Simulation summary

Compound	Symmetry	Functional	Result	experiment
Sr2Y2CuGa3	Pmm2	r2SCAN meta-GGA	volume 27 Å³ per atom	-
NaSrPO4	C2/m	r2SCAN+rVV10	calculated band gap 5.6 eV	-
BaAcAl6	Pmm2	r2SCAN meta-GGA	energy of formation -0.3 eV per atom	-
LiSiBO4	R3	r2SCAN meta-GGA	energy of formation -2.7 eV per atom	-
SrPdGa3	Cmcm	r2SCAN meta-GGA	density 6.65 g/cm³; energy above competing phases -30 meV/atom; cohesive energy 3.54 eV/atom; states at Fermi level 0.27 per eV per atom	-
Na3ScBr6	P-31c	r2SCAN+rVV10	volume 29 Å³ per atom	volume = 29.78 Å³/atom (diffraction)
YScCu2	Fm-3m	DFT (PBE)	density 5.63 g/cm³; energy above competing phases 30 meV/atom; cohesive energy 4.09 eV/atom; states at Fermi level 0.61 per eV per atom	-
CsYbP	P4/nmm	r2SCAN+rVV10	net moment 0.0 μB per atom	-
Y2BiO4I	P4/mmm	r2SCAN meta-GGA	energy of formation -2.6 eV per atom	-
GaN: GaN with 1 F, 1 O and 2 H added, and 1 Ga and 1 N removed, in charge state −1, structure 3847f9	-	PBEsol	energy from the start -5.69 eV	-
Sr2RhSbO6	P21/c	r2SCAN+rVV10	density 6.60 g/cm³; cohesive energy 5.17 eV/atom	-
Ba2PdTl	Fm-3m	r2SCAN meta-GGA	calculated band gap 0.0 eV	-